DFT results

compound  symmetry  case  method  remark  average electron effective mass [m_e]  measured
NbSe2Cl2  -  2D form, in-plane uniaxial ε = -2%, ⊥ shortest lattice translation  HSE06  -  1.15  -
AlS  Cmcm  on the lattice of GaS  HSE06+D3(BJ)  doubtful  0.48  -
ordered Sn0.5Ge0.5Se  No. 6  -  r2SCAN+rVV10  doubtful  0.33  -
MgLaLuO4  No. 39  at a pressure of 2 GPa  PBEsol  -  1.20  -
Ba3Pb5O8  No. 107  -  PBEsol+D3(BJ)  -  1.16  -
NaLiB2C2  No. 187  +2% uniaxial strain parallel to [0001]  PBEsol  -  1.07  -
Sr2NCl  No. 227  -  r2SCAN  -  0.49  -
Mg2GeO4  No. 139  -  PBEsol  -  0.29  -
RbBeAs  No. 194  -  PBEsol  doubtful  0.34  -
ZnO  No. 156  -  TASK  -  0.25  ZnO (P63mc): electron mass 0.24 mₑ
LiYbO2  R-3m  -  PBEsol  -  0.76  -
TiSnPtS6  No. 163  -  r2SCAN+rVV10  -  1.16  -
Mg4Mo3WN8  Imm2  -1% biaxial strain in the (001) plane  r2SCAN  -  0.60  -
ordered In0.6Sc0.4N  No. 12  +1% uniaxial strain parallel to [001]  PBEsol  -  0.18  -
Sr2Ca2Sb2S  No. 139  sheared by +2.25% between the [001] and [110] axes  GLLB-SC  -  0.32  -
LiCdInSe3  No. 8  -  rSCAN  -  0.17  -
C28H26Ge2  No. 2  -  r2SCAN+D3(BJ)  doubtful: two programs disagree under rVV10  2.45  -
CsNa2P  No. 59  -  PBEsol  -  0.12  -
Hf3Si3N8  R3  +3% biaxial strain in the (0001) plane  AM05  doubtful  0.87  -
MgSn2Cl6  C2/m  -  r2SCAN+rVV10  -  0.62  -
Zn2CdMg4STe6  No. 8  -  r2SCAN  -  0.21  -
CaAl2S4  No. 97  uniaxially strained by +1.6% along [100], zero transverse strain  HSEsol  -  0.46  -
C18H10Cl2O2S2  No. 2  uniaxially strained by -3.6% along [100], zero transverse strain  LAK  doubtful  6.19  -
C3H6N8  P-1  +1% biaxial strain in the (001) plane  r2SCAN+D4  doubtful  4.25  -
Na2Se  No. 224  cell parameters taken from Ag2Se  AM05  -  0.26  -
Ag2Zn2AlGaSe6  No. 1  -  TASK  -  0.19  -
ScHI2  No. 160  -  HSE06+D3  -  0.97  -
CS14  No. 166  at a pressure of 1 GPa  r2SCAN+D3(BJ)  -  0.54  -
NaAu3HfTe4  No. 215  -  PBEsol  -  0.12  -
YLuTa2N4O2  No. 42  cell parameters taken from LaLuTa2N4O2  r2SCAN  -  0.50  -
C5FeSe5  No. 15  -  LDA  -  3.53  -
moganite (SiO2)  No. 15  biaxially strained by +1.6% in the (010) plane, cell otherwise fixed  r2SCAN  -  0.50  SiO2 (amorphous): electron mass 0.5 m_e (film, tunnelling effective mass, thermally grown thin oxide, Fowler-Nordheim tunnelling)